Compound & Symmetry & System & Functional & Result & measured \\
\hline
CrW$_{3}$Ta$_{2}$C$_{6}$ & Cm & - & PET-OMat-S (machine-learned potential) & softest optical mode frequency at q = 0 (negative if unstable) 128.6 cm⁻¹ & - \\
cubic perovskite rubidium zinc fluoride & - & +1% biaxial strain in the (110) plane & PBEsol & softest optical mode frequency at q = 0 (negative if unstable) 110.2 cm⁻¹; average high-frequency dielectric constant 2.546; isotropically averaged refractive index n(λ → ∞) 1.596 & unstrained RbZnF3 (Pm-3m): refractive index 1.508 (powder, at 589 nm, grain immersion) \\
zinc chloride (ZnCl$_{2}$) & Pnnm & - & PBEsol & softest optical mode frequency at q = 0 (negative if unstable) 14.12 cm⁻¹; average high-frequency dielectric constant 4.107; isotropically averaged refractive index n(λ → ∞) 2.027 & ZnCl2 (phase not stated): refractive index 1.681 (at 589 nm) \\
GeSiO$_{4}$ & Cmmm & on the lattice of TiSiO4 & PET-OMat-S+D3(BJ) (machine-learned potential) & softest optical mode frequency at q = 0 (negative if unstable) 182.3 cm⁻¹ & - \\